HSE06 predicts that Ag2VCl5 (Imm2) has a theoretical lowest direct bandgap of 2.37 eV.
r2SCAN gives Bi3SbO7 (C222_1) a theoretical lowest direct bandgap of 2.72 eV and a theoretical band gap with SOC of 2.07 eV. In the lab, Bi3SbO7 (P-1) shows a band gap of 2.71 eV (powder, UV-vis diffuse reflectance).